Simulation summary

Q: What does PET-MAD-S 1.6 (machine-learned potential) give for Sn3SSeTe [P3m1, No. 156]?
A: The B0 is 30 GPa.

Task: estimate the MACE-MPA-0 (machine-learned potential) result for AgCu7O4 [R-3m, No. 166] (remark: doubtful: it relaxed to a cell whose proportions differ from the given one's by over 8%).
Answer: B0 95 GPa

Q: What does DFT (PBEsol) give for a 2D form of Hf4Se3S5 (isotropic in-plane strain of +2.4%)?
A: The E_vac − E_CBM is 5.14 eV.

Q: What does DFT (PBEsol) give for cotunnite-type CaH2 [Pnma]?
A: The calculated minimum direct band gap is 3.566 eV.

Task: estimate the DFT (r2SCAN) result for AgAlAs2P2 [C2, No. 5] (at 1 gigapascals).
Answer: calculated Eg 1.12 eV

Task: estimate the MACE-MPA-0 (machine-learned potential) result for NbAlN2 [P-3m1, No. 164].
Answer: lowest zone-centre optic mode frequency (negative when imaginary) 149.5 cm-1

Q: What does DFT (PBEsol) give for MgCdSe2 [R-3m, No. 166] (constrained to the MgZnSe2 lattice)?
A: The stiffness matrix element C33 is 153.8 GPa and the stiffness matrix element C44 is 58.11 GPa.

Q: What does DFT (PBEsol) give for orthorhombic ZnGeN2 [Pna21, No. 33] (-3% biaxial strain parallel to (001))?
A: The maximum distance from Zn to its first-shell neighbors is 2.007 Å and the lattice strain Δd/d0 of the (001) planes is 1.599 %.

Q: What does DFT (PBE) give for Hf2ZrVSi4 [Pmmm, No. 47] (at 12 gigapascals)?
A: The density of states N(E) averaged over approximately EF ± 0.2 eV is 0.576 states/eV per atom.

Task: estimate the GFN1-xTB (tight binding) result for a sheet of W2Se3S (+0.5% biaxial strain in its plane).
Answer: CBM effective mass 0.44 m₀

Q: What does DFT (r2SCAN) give for Ge4Si [I-4m2, No. 119]?
A: The enthalpy of formation is 0.01 eV/atom.

Q: What does DFT (PBE) give for SiGeC14 [Imm2, No. 44] (+1.5% biaxial strain parallel to (100)) (remark: doubtful)?
A: The energy difference ΔE with respect to the unstrained lattice is 7.758 meV per atom.

When Fe (Im-3m) is measured, the volume is 11.76 Å³/atom (298 K, diffraction).
Task: estimate the DFT (PBEsol) result for bcc Fe [Im-3m, No. 229].
Answer: volume per atom 10.9 Å³ per atom

Q: What does revPBE give for CsSnClI2 [Pmmm] (-0.5% uniaxial strain along [010])?
A: The hole effective mass (harmonic mean over directions) is 0.450 m₀, the energy difference ΔE with respect to the unstrained lattice is 0.158 meV per atom and the uniaxial tensile stress (negative in compression) is -0.197 GPa.

Q: What does DFT-LDA give for YGa5N6 [P3m1, No. 156]?
A: The hole effective mass (harmonic mean over directions) is 0.655 m₀.

Q: What does revPBE give for Ru5Ni [P-6m2, No. 187]?
A: The density of states N(E) averaged over approximately EF ± 0.2 eV is 1.000 states/eV per atom.

Q: What does PET-OMAD-S (machine-learned potential) give for Li4Tl3GaSe8 [R3m, No. 160]?
A: The enthalpy of formation is -0.60 eV/atom.

Q: What does MACE-MPA-0 (machine-learned potential) give for Ga2PAs [P-4m2]?
A: The volume per atom is 22.2 Å³ per atom.

Q: What does PBE+D3(BJ) give for ZrSnTe4 [P3m1] (+1.6% biaxial strain in the (0001) plane, other dimensions held)?
A: The mean nearest-neighbour (NN) spacing is 2.936 Å, the d_min(Te–first shell) is 2.920 Å and the maximum distance from Te to its first-shell neighbors is 2.958 Å.

Q: What does PET-OMat-S (machine-learned potential) give for W2MoO9 [Cmmm] (+4.5% biaxial strain in the (001) plane, other dimensions held)?
A: The energy difference ΔE with respect to the unstrained lattice is 76.67 meV per atom and the mean in-plane normal stress in the tension-positive convention is 16.02 GPa.

Q: What does DFT (PBEsol) give for Ir2Ni6GeSi3 [Pm]?
A: The calculated Eg is 0.00 eV.

Experimentally, Si0.75Ge0.25 (diamond-type random alloy, Fd-3m) has a highest zone-centre phonon of 502 cm⁻¹ (film, 300 K, Raman scattering).
Q: What does Tersoff (force field) give for GeSi3 [Pmc21, No. 26] (shear strain of +4.5% between the [001] and [100] directions) (remark: without LO-TO splitting)?
A: The highest optical phonon frequency at Γ is 525 cm-1.

Q: What does DFT (r2SCAN) give for Au2O2Se [I4/mmm, No. 139]?
A: The volume per atom is 14.7 Å³ per atom.

As measured, GaP0.25As0.75 (alloy, F-43m) has an electron mass of 0.15 m_e (5.7e+18 carriers per cm³, 300 K, n-type, reflectivity and Faraday rotation).
Q: What does DFT (r2SCAN) give for Ga4PAs3 [Pc] (+3% biaxial strain in the (010) plane)?
A: The CBM effective mass is 0.05 m₀.

Task: estimate the SevenNet-l3i5 (machine-learned potential) result for LiCaCuAl [F-43m, No. 216] (remark: without LO-TO splitting).
Answer: highest optical phonon frequency at Γ 323 cm-1

Task: estimate the DFT (r2SCAN) result for a 2D form of BiSbSe2Te (isotropic in-plane strain of +2%).
Answer: lowest zone-centre optic mode frequency (negative when imaginary) 36.29 cm-1

Q: What does DFT (PBEsol) give for TaNi6Ge3Si3 [P-6m2]?
A: The enthalpy of formation is -0.43 eV/atom.

Task: estimate the DFT-LDA result for In3GaSe2S2 [R3m, No. 160] (remark: doubtful: it includes the strain energy of another functional's geometry).
Answer: enthalpy of formation -0.58 eV/atom

Task: estimate the DFT (PBE) result for NbSn3S8 [R-3m, No. 166].
Answer: volume per atom 24.2 Å³ per atom

Task: estimate the optB88-vdW result for AsPSe3 [C2/m, No. 12].
Answer: lowest zone-centre optic mode frequency (negative when imaginary) 48.67 cm-1

Q: What does DFT (r2SCAN) give for ZnMnS2 [R3m, No. 160] (remark: not the ground state)?
A: The CBM effective mass is 1.30 m₀.

Measurements on Si (diamond, Fd-3m) find a highest zone-centre phonon of 521 cm⁻¹ (Raman scattering).
Q: What does DFT (PBE) give for bct Si [I4/mmm, No. 139] (remark: without LO-TO splitting)?
A: The highest optical phonon frequency at Γ is 523 cm-1.